Computed values

At the r2SCAN meta-GGA level, MgTiO3 in C2/m shows a compression modulus of 127 GPa. As measured, MgTiO3 (R-3) has a bulk modulus of 161 GPa (single crystal, high-pressure single-crystal X-ray diffraction).